Computed values

1. tetragonal Ba₂ORbSb [P4/mmm]: MACE-MPA-0 (machine-learned potential) mean atomic volume 32 Å^3/atom
2. rhombohedral Bi₄SSe₂ [R-3m], at p = 1.5 GPa: vdW-DF3-opt2 mean atomic volume 29 Å^3/atom
3. rhombohedral ordered Ga₀.₅Al₀.₅P [R3m]: PET-OMAD-S (machine-learned potential) mean atomic volume 20 Å^3/atom
4. LuHAt2 [P63/mmc], at 2 GPa: r2SCAN+D3(BJ) mean atomic volume 26 Å^3/atom
5. AgCd2InS4 [I-42m], at 3 GPa: PBE0 mean atomic volume 24 Å^3/atom
6. tetragonal Se₂Si [I-42d]: MS2 mean atomic volume 27 Å^3/atom [expt.: Se2Si (Ibam): volume 28.28 Å³/atom (diffraction)]
7. monoclinic Al₃In₃N₅Sb [Cm]: PBEsol mean atomic volume 15 Å^3/atom
8. HfScCu [P4/nmm]: PBEsol mean atomic volume 19 Å^3/atom